Computed values

1. Ba1 O2 Zn1 in P3_121: r²SCAN lowest optical-branch frequency at the BZ center (negative for an imaginary mode) 75.96 cm-1, mean electronic dielectric constant ε∞ 3.873, zero-frequency electronic refractive index (directional average) 1.968, optical anisotropy Δn (ne − no) 0.012
2. As2 Ir2 Sr1 in I4/mmm, on the lattice of SrNi2As2: r²SCAN calculated electronic band gap 0.00 eV
3. C3 N1 Ti2 V2 in Cmmm: PBEsol electronic density of states near the Fermi level (within about 0.2 eV) 0.430 states/eV per atom, Hill-averaged shear modulus GH 207.1 GPa, E_VRH 501.4 GPa, isotropic Poisson ratio (VRH) 0.211, longitudinal sound velocity vl (polycrystalline) 10.07 km/s, polycrystalline transverse sound velocity 6.096 km/s; vs experiment: C3 N1 Ti2 V2 (alloy, Fm-3m): Young's modulus = 450 GPa (sound velocity), Poisson's ratio = 0.2 (sound velocity)
4. Au2 Ba1 In1 Sn1 in I-4m2: HSE06 electronic density of states near the Fermi level (within about 0.2 eV) 0.417 states/eV per atom
5. scheelite-type ZrSiO4, +2.4% biaxial strain in the (001) plane, other dimensions held: DD-PBE0 calculated min. direct gap 6.444 eV
6. Cu1 In1 Sr1 in C2/m: r2SCAN+SOC electronic density of states near the Fermi level (within about 0.2 eV) 0.501 states/eV per atom
7. Ca1 Cd1 S4 Zn2 in Amm2: r²SCAN longest Zn–neighbour distance in the first coordination sphere 2.408 angstrom
8. B1 In1 N2 in I-42d: DD-RSH-CAM calculated electronic band gap 3.23 eV